DFT results

Formula  Space group  System  Functional  Remark  Result  lab value
Sr2AlSbO6  Fm-3m, cubic  -  DFT-r2SCAN  -  mass density 5.94 g/cm^3; energy relative to the most stable decomposition products -26 meV per atom; cohesive energy of the solid 5.44 eV per atom  -
LaMnSi  P4/nmm, tetragonal  -  DFT-r2SCAN  -  maximum magnetic moment on an individual atom 3.64 Bohr magnetons; ferromagnetic stabilization energy relative to the lowest competing magnetic order -146 meV per magnetic atom  ordered moment 3.27 μB (for Mn, at 1.4 K, by neutron diffraction, on a polycrystal)
GaSb, doped with 10^18.3 cm⁻³ Be, grown at 400 °C with anion share 0.6 and 10^−1 bar of hydrogen, annealed at 400 °C  -  -  HSE (33% exact exchange) defect energies in mass action  an upper limit  log₁₀ of the concentration of compensating charges in cm⁻³ 12  -
AlN: AlN with 2 C and 1 H added, structure 7afd7b  -  -  DFT-r2SCAN  -  E_rel (start = 0) -0.50 eV  -
WSe2, doped with 10^19.9 cm⁻³ Ta, grown at 500 °C with anion share 0.6  -  -  VASP (PBEsol with hybrid band edges)  -  decimal logarithm of the hole number density per cubic centimetre 18.96; log₁₀ of the solute saturation concentration in cm⁻³ 20.34; μ − μ_sat -0.184 eV  -
ScZrAl6  Fm-3m, cubic  -  DFT-r2SCAN  -  volume per atom 17.0 Å^3/atom  -
Mg4Ga3B6  R-3m, rhombohedral  -  DFT-r2SCAN  -  E_f -0.14 eV per atom  -
LiPt2Al  Fm-3m, cubic  (110)-oriented surface  DFT-r2SCAN  -  WF 4.48 eV  -
GaAs, doped with 10^17 cm⁻³ Zn, grown at 1000 °C with anion share 0.37 and 10^−4 bar of hydrogen, annealed at 600 °C  -  -  HSE (33% exact exchange) defect energies in mass action  -  decimal logarithm of the hole number density per cubic centimetre 16.98; log₁₀ of the solute saturation concentration in cm⁻³ 20.17; μ − μ_sat -1.52 eV  -
Pt(111) at 350 °C and 100 Pa  -  -  RPBE  counted from water less hydrogen  energy of O(ads) 1.50 eV  -
AuBi  R-3m, rhombohedral  -  r²SCAN+rVV10  -  mass density 13.19 g/cm^3; cohesive energy of the solid 3.15 eV per atom; DOS at the Fermi level 0.454 per eV per atom  -
Hf2ON2  Ibca, orthorhombic  point defect Sc_Hf  r²SCAN, against HSE06's band edges  -  acceptor charge transition level referenced to the VBM 0.07 eV; energy separation between the deepest defect level and the nearest band edge 0.07 eV  -